When LaIr2 (Fd-3m) is calculated with DFT-PBEsol, the unit-cell parameter a is 7.637 Å. Experiment gives it a = 7.686 Å (C15 Cu2Mg type). When Ca$_2$N (calcium nitride) (No. 166) is calculated with r²SCAN+rVV10, the unit-cell parameter a is 3.580 Å and the c-axis length is 19.207 Å. Experiment gives Ca2N (R-3m) a = 3.638 Å (anti-CdCl2 type). When ThSi2-type BaGe$_2$ is calculated with hybrid DFT (HSE06), the unit-cell parameter a is 4.811 Å and the c-axis length is 14.639 Å. When it is measured, a = 4.769, c = 14.737 Å. When hexagonal P4O10 (R3c) is calculated with DFT (LDA), the unit-cell parameter a is 9.932 Å and the c-axis length is 13.221 Å. When P4O10 (R3c) is measured, a = 10.29, c = 13.35 Å. When AuGa2 (Fm-3m) is calculated with revPBE+D3, the unit-cell parameter a is 6.081 Å. Measurements on it find a = 6.075 Å (fluorite type). We ran optB86b-vdW on Cs2 I6 Te1 (No. 225) and found that its unit-cell parameter a is 11.664 Å. Experimentally, it has a = 11.72 Å (cubic). We ran revTPSS on CoP$_2$ (cobalt phosphide) (No. 14) and found that its unit-cell parameter a is 5.485 Å, its unit-cell parameter b is 5.497 Å, its c-axis length is 5.562 Å and its unit-cell angle β is 115.01 °. In experiments on it, a = 5.55, b = 5.54, c = 5.61 Å (powder, on the paper's own axes). We ran optB88-vdW on α-MoSi$_2$ (No. 139) and found that its unit-cell parameter a is 3.234 Å and its c-axis length is 7.895 Å. In experiments on it, a = 3.21, c = 7.88 Å (MoSi2 type (C11b)).